| Formula | Symmetry | Case | Theory | Result | experimental value |
|---|---|---|---|---|---|
| VN | P63/mmc | +1% biaxial strain in the (0001) plane | PET-OMat-S (machine-learned potential) | minimum optical phonon frequency ω_min at the Γ point (imaginary modes negative) 240.7 1/cm | - |
| CuInIr4O8 | F-43m | +2.4% uniaxial strain along [110], other dimensions held | MACE-MPA-0 (machine-learned potential) | E_strain 3.306 meV atom⁻¹; stress along the uniaxial loading direction (positive for tension) 3.505 GPa | - |
| cobalt metal | Fm-3m | - | optB88-vdW | net spin moment 1.62 μB per atom | saturation moment per atom = 1.7 μB (close-packed cubic) |
| Ba2ZrSnO6 | Fm-3m | - | PBE0 | calculated minimum direct energy gap 6.222 eV | BaZr0.5Sn0.5O3 (alloy, Pm-3m): band gap = 4.2 eV (UV-vis diffuse reflectance at room temperature) |
| LuNaSSe | I41md | - | PBE | average volume per atom 23.1 A^3/atom | - |
| HfSi2O6 | C222 | +1.8% shear strain between [100] and [010] | PBE | conduction-band effective mass 0.59 m_0 | - |
| half-Heusler NiMnSb | - | - | r2SCAN | net spin moment 1.34 μB per atom | saturation moment per atom = 1.28 μB (C1b) |
| cubic Sr2ZnMoO6 | - | +1.5% biaxial strain in the (110) plane | PBE0@PBE | calculated minimum direct energy gap 4.834 eV | - |